First-principles data

Q: What does N12 give for chalcopyrite CuAlS2 (I-42d)?
A: The volume is 17.9 Å³/atom.
Experiment gives it a volume of 18.38 Å³/atom (diffraction).

Task: estimate the HSE result for MgSnPb3Se5 (magnesium tin lead selenide) (Cm, #8).
Answer: volume 27.3 Å³/atom

Q: What does r²SCAN give for TiMo2Al (F-43m)?
A: The volume is 15.5 Å³/atom.

Q: What does PET-MAD-S 1.6 (machine-learned potential) give for CsK2CdF5 (cesium potassium cadmium fluoride) (Immm, #71)?
A: The volume is 19.4 Å³/atom.

Q: What does GAM give for ZnSc2Ni intermetallic (P4/mmm, #123)?
A: The volume is 18.0 Å³/atom.

Q: What does r²SCAN give for Pd4Mn5PtNi4 intermetallic (Amm2, #38) (remark: not the ground state)?
A: The volume is 13.8 Å³/atom.

Task: estimate the r2SCAN+rVV10 result for Hf6C3N2O (C2/m, #12).
Answer: volume 12.0 Å³/atom

Task: estimate the r²SCAN result for Mg3HfZr2Ni3 intermetallic (Amm2, #38).
Answer: volume 17.1 Å³/atom

Q: What does MACE-MPA-0 (machine-learned potential) give for Hf3Cr3AsP2 (P-62m, #189)?
A: The volume is 14.7 Å³/atom.

Task: estimate the PET-MAD-S 1.6 (machine-learned potential) result for Hf2PdGe2 (hafnium palladium germanide) (P4/mbm, #127).
Answer: volume 17.4 Å³/atom

Task: estimate the MACE-MPA-0 (machine-learned potential) result for PrScPt2Ge2 (praseodymium scandium platinum germanide) (C2/m, #12).
Answer: volume 20.0 Å³/atom

Task: estimate the GGA-PBEsol result for CaNb2Ru3 intermetallic (P4/mmm, #123).
Answer: volume 16.8 Å³/atom